Computed values

CsYCdI6 [P312] by LDA → C44 5.45 GPa
InGa2Sb3 [I-4m2, No. 119] by PET-MAD-S 1.6+D3(BJ) (machine-learned potential) (remark: without LO-TO splitting) → ω_max(Γ) 216 cm⁻¹
Mg2Hg2Te3Se [Fmm2] by r2SCAN → formation enthalpy -0.67 eV atom⁻¹
K4Na2Li2TeSe3 [Fmm2] by r2SCAN → average distance from Se to its 4 nearest neighbors 2.813 Å
CaSn2As [P4/mmm] by SOGGA → electronic density of states near the Fermi level (within about 0.2 eV) 0.489 states/eV per atom
Cu2In [C2/c], +2.4% biaxial strain in the (010) plane by HSE06 (remark: without LO-TO splitting) → ω_max(Γ) 187 cm⁻¹
RbTlO2 [R3m, No. 160] by SOGGA → mean atomic volume 16.6 A^3/atom
MoSi2-type Au2Al, -0.8% [110] uniaxial strain by r2SCAN → electronic density of states near the Fermi level (within about 0.2 eV) 0.223 states/eV per atom, Fermi-surface average of v_F 12.30 10⁵ m/s, elastic strain energy 0.351 meV atom⁻¹, uniaxial tensile stress (negative in compression) -0.888 GPa
MgZn3S4 [P-43m, No. 215], -1.5% isotropic strain within the (001) plane by evGW0@PBEsol → calculated smallest direct gap 3.737 eV [measured: Zn0.75Mg0.25S (alloy, P63mc): band gap = 3.95 eV (film, 300 K, optical transmission)]
Hf5Ag [P4/mmm, No. 123] by PBEsol → electronic density of states near the Fermi level (within about 0.2 eV) 1.031 states/eV per atom, VRH shear modulus G 53.18 GPa, E_Hill 138.0 GPa, C11 194.5 GPa, C12 53.74 GPa, C13 93.51 GPa
Hf3ZrIn2C2 [P3m1, No. 156] by PBEsol → formation enthalpy -0.78 eV atom⁻¹
Fe7Al2 [P-3m1, No. 164], +1.2% isotropic strain within the (0001) plane by r2SCAN → mean atomic volume 12.3 A^3/atom
As2S2Se [R-3m, No. 166], in the Sb2S2Se lattice by PET-OMat-S+D3(BJ) (machine-learned potential) (remark: without LO-TO splitting) → ω_max(Γ) 250 cm⁻¹
Ag2HgBr2I2 [P1, No. 1] by AM05 → lowest optical-branch frequency at the BZ center (negative for an imaginary mode) 25.49 cm⁻¹
Ba2GaVO6 [Fm-3m, No. 225] by HSE06 → calculated band gap E_g 2.85 eV
NaLaTiO4 [P4/nmm] by DD-r2SCANH → calculated smallest direct gap 5.354 eV